Simulation summary

tetragonal ZrTi3O8 (P-4m2) (under uniaxial strain of -1.5% in the [110] direction) was studied in PET-OMat-S (machine-learned potential), where its mean atomic volume equals 12.4 Å^3/atom.
tetragonal Ag2InSn (P4/mmm) ((001)-plane biaxial strain: +2%) was studied in DFT (PBEsol), where its strain along the (001) plane normal equals -2.373 %.
Within DFT (PBEsol), Zr2GeSiO8 (P-4m2) (-1.5% biaxial strain in the (100) plane) (remark: doubtful) is found to have a harmonic average of the effective mass of holes over crystal directions of 2.748 mₑ.
PtPdSi2 (P21/m) (-3% biaxial strain in the (010) plane) was studied in optB88-vdW, where its theoretical bandgap equals 0.00 eV.
A sheet of ZrMo2O8 (+1% biaxial strain in its plane) was studied in r2SCAN meta-GGA, where its ionisation energy equals 9.16 eV.
trigonal RbAg3O2 (P-3m1) was studied in revPBE, where its mean atomic volume equals 28.1 Å^3/atom.
Within r2SCAN meta-GGA, Hf2V2CN3 (C2/m) (+2% biaxial strain in the (100) plane) is found to have a mean atomic volume of 10.7 Å^3/atom.
cubic perovskite KPbBr3 was studied in DFT (PBEsol), where its theoretical lowest direct bandgap equals 1.363 eV.
When unstrained MnGeO3 (Pbca) is measured, the volume is 12.07 Å³/atom (diffraction). Within DFT (PBEsol), MnGeO3 ilmenite ((0001)-plane biaxial strain: +1.6%) is found to have a mean atomic volume of 10.6 Å^3/atom.
Measurements on ZrSiO4 (phase not stated) at ambient pressure find an electronic permittivity of 3.8 (refractive index squared). Within DFT (PBEsol), cubic ZrSiO4 (F-43m) (pressurized to 1.5 GPa) is found to have a lowest zone-centre optic mode frequency (negative when imaginary) of -50.83 cm^-1 and a mean electronic dielectric constant ε∞ of 2.314.
wurtzite AlAs (P63mc) (on the lattice of GaAs) was studied in DFT (PBEsol), where its mean NN distance equals 2.449 Å and its average distance from the Al site to its 4 nearest neighbors equals 2.452 Å.
monoclinic InGa2AlO6 (Cm) ((001)-plane biaxial strain: +0.8%) was studied in PBE+D4, where its conduction-band effective mass equals 0.23 mₑ.
Within PBE+U, AgCoSn2O6 (C222) is found to have a mean atomic volume of 20.2 Å^3/atom.
Within PBE+D3(BJ), orthorhombic Mo3VS8 (Pmm2) ((010)-plane biaxial strain: +1%) is found to have a theoretical bandgap of 0.00 eV.
tetragonal TiVO4 (I-4m2) (input structure: Imm2) was studied in vdW-DF-C09, where its near-Fermi-level density of states (DOS, window half-width ≈ 0.4 eV) equals 0.436 states/eV per atom, its spin polarisation in the vicinity of the Fermi level equals 80.01 % and its maximum spin magnetic moment on a single atom equals 0.796 Bohr magnetons.
Within r2SCAN meta-GGA, SnGeSi (Pmm2) is found to have a near-Fermi-level density of states (DOS, window half-width ≈ 0.4 eV) of 0.071 states/eV per atom.
Within DFT (PBE), rhombohedral ZnSnO3 (R3c) (uniaxial strain ∥ [0001]: +1.5%, transverse dimensions constant) is found to have a ΔE vs. the undeformed cell of 1.668 meV/atom and a uniaxial stress σ (positive in tension) of 3.421 GPa.
Within HSEsol, monoclinic HfTi3O8 (Pm) ((001)-plane biaxial strain: -1%) is found to have a theoretical lowest direct bandgap of 4.850 eV.
rhombohedral MoS2 (under uniaxial strain of +2.4% in the [11-20] direction) was studied in PBE+D3(BJ), where its theoretical bandgap equals 0.75 eV.
rhombohedral RbZn2BO3Br2 (R32) was studied in AM05, where its conduction-band effective mass equals 0.44 mₑ.
orthorhombic CoAgSi2 (Pmn21) (cell parameters taken from CoAgGe2) was studied in DFT (PBE), where its near-Fermi-level density of states (DOS, window half-width ≈ 0.2 eV) equals 0.443 states/eV per atom.
monoclinic Mg2ZnO3 (C2/m) was studied in PBE+D3 (remark: doubtful: it includes the strain energy of another functional's geometry), where its formation enthalpy equals -2.30 eV/atom.
In experiments on unstrained Si3N4 (β, P63/m), a = 7.61, c = 2.91 Å and the density is 3.2 g/cm³ (whisker). β-Si3N4 (P63/m) (+2.25% uniaxial strain along [0001]) was studied in DFT (PBE), where its lattice parameter along the a axis equals 7.630 Å, its c-axis length equals 2.991 Å, its theoretical density equals 3.090 g/cm3, its mean NN distance equals 1.744 Å, its shortest N nearest-neighbour distance equals 1.742 Å and its longest N–X distance (X = first-shell neighbor) equals 1.765 Å.
monoclinic MoV3O8 (C2/m) ((001)-plane biaxial strain: -1.5%) was studied in r2SCAN meta-GGA, where its near-Fermi-level density of states (DOS, window half-width ≈ 0.4 eV) equals 0.397 states/eV per atom, its spin polarisation in the vicinity of the Fermi level equals 91.99 %, its maximum spin magnetic moment on a single atom equals 1.182 Bohr magnetons, its ΔE vs. the undeformed cell equals 4.342 meV/atom and its ⟨σ∥⟩ (tension positive) equals -4.454 GPa.
As measured, unstrained BN (hexagonal, P63/mmc) has a highest zone-centre phonon of 1370 cm⁻¹ (Lorentz oscillator parameters from literature infrared data). hexagonal BN (P-6m2) ((0001)-plane biaxial strain: +3%) was studied in GFN1-xTB (tight binding) (remark: without LO-TO splitting), where its highest phonon wavenumber at q = 0 (without LO–TO splitting) equals 1086 cm^-1.
trigonal Cu2CdSnO4 (P-3m1) (pressurized to 3 GPa) was studied in PBE+D3(BJ), where its lattice parameter along the a axis equals 3.245 Å, its c-axis length equals 10.80 Å, its theoretical density equals 7.122 g/cm3, its mean NN distance equals 2.122 Å and its volume change equals -4.745 %.
Within EAM (force field), cubic MoTi2Al (Fm-3m) is found to have a mean atomic volume of 17.5 Å^3/atom.
tetragonal Sr2TiRuO6 (I4/m) ((100)-plane biaxial strain: -3.6%) was studied in MACE-MPA-0 (machine-learned potential), where its mean atomic volume equals 12.0 Å^3/atom.
hexagonal KNiN3O9 (P-6c2) was studied in r2SCAN meta-GGA, where its net spin moment equals 0.00 μB/atom.
orthorhombic Zr2Ag (Cmcm) was studied in PET-OMAD-S (machine-learned potential), where its total-energy difference E − E(ordered I4/mmm) equals 91.04 meV/atom.
KLaTi2O6 (Amm2) (+3% uniaxial strain along [100], other dimensions held) was studied in DFT (PBEsol) (remark: doubtful), where its conduction-band effective mass equals 0.67 mₑ.
Experiment gives LaScO3 (Pnma) at ambient pressure a band gap of 6.0 eV (onset of optical conductivity). Within GW (G0W0@PBE), LaScO3 (R-3c) (at 2 GPa) is found to have a theoretical lowest direct bandgap of 6.152 eV.